First-principles data

PBE gives Sr2ScTaO6 (P4/mmm, No. 123) (+3.6% shear, axes [110] and [001]) (remark: doubtful) a conduction-band effective mass of 0.45 mₑ.
PBEsol predicts that TaNbC2 (P4/mmm) (+1.5% uniaxial strain along [110], other dimensions held) has a wavenumber of the lowest-lying optical phonon at the Brillouin zone centre (negative if imaginary) of 173.3 cm^-1.
rSCAN predicts that LaYAl2O6 (I-42m, No. 121) (remark: doubtful: it includes the strain energy of another functional's geometry) has a ΔE_f of -3.7 eV/atom.
WC gives tetragonal WO3 (P4/nmm, No. 129) (+1.5% shear, axes [001] and [110]) (remark: doubtful) a conduction-band effective mass of 0.24 mₑ. As measured, unstrained WO3 (P21/c) has an electron mass of 0.9 m_e (298 K, approximate value).
PET-OMAD-S (machine-learned potential) gives Ag9InSb2 (P-6m2, No. 187) (remark: without LO-TO splitting) a top zone-centre optical mode of 168 cm^-1.
PBEsol predicts that CuSnO2 (Imma, No. 74) (+2% isotropic strain within the (100) plane) has a unit-cell edge length a of 5.291 Å, a lattice constant b of 5.518 Å, a unit-cell edge length c of 9.457 Å, a mass per unit volume of 5.154 g/cm3, an average nearest-neighbor distance ⟨d_NN⟩ of 2.014 Å and a shortest O–X distance (X in the first shell) of 1.938 Å.
optB88-vdW gives kesterite-type MgCu2SnS4 a calculated direct gap E_g,dir of 0.380 eV. As measured, MgCu2SnS4 (I-4) has a band gap of 1.55 eV (film, optical absorption).
PBEsol gives ordered Hf0.4Zr0.4Ti0.2N (Immm, No. 71) (-1% isotropic strain within the (010) plane) a unit-cell edge length a of 3.129 Å, a lattice constant b of 4.495 Å, a unit-cell edge length c of 15.66 Å, a mass per unit volume of 9.913 g/cm3, an average nearest-neighbor distance ⟨d_NN⟩ of 2.195 Å and a shortest Ti–X distance (X in the first shell) of 2.176 Å.
r2SCAN gives RuCoIrPtSi8 (Pmm2, No. 25) a DOS within ~0.4 eV of E_F of 0.285 states/eV per atom.
PBEsol predicts that cotunnite-type ThO2 has a low-frequency dielectric constant of 36. Experiment gives ThO2 (phase not stated) a static permittivity of 18.9 (single crystal, at 0.3 MHz, high purity).
PBE+D3(BJ) gives HfTe2 (P-3m1, No. 164) (uniaxial strain ε = -1.5% along [1-100]) a ⟨ε_⊥⟩ of 0.284 %.
PBEsol gives ordered Mg0.5Zn0.5O (R-3m, No. 166) (+2.4% equibiaxial strain in (0001), other strain components zero) a calculated direct gap E_g,dir of 2.592 eV. In experiments on Mg0.5Zn0.5O (alloy, P63mc), the band gap is 4.5 eV (film).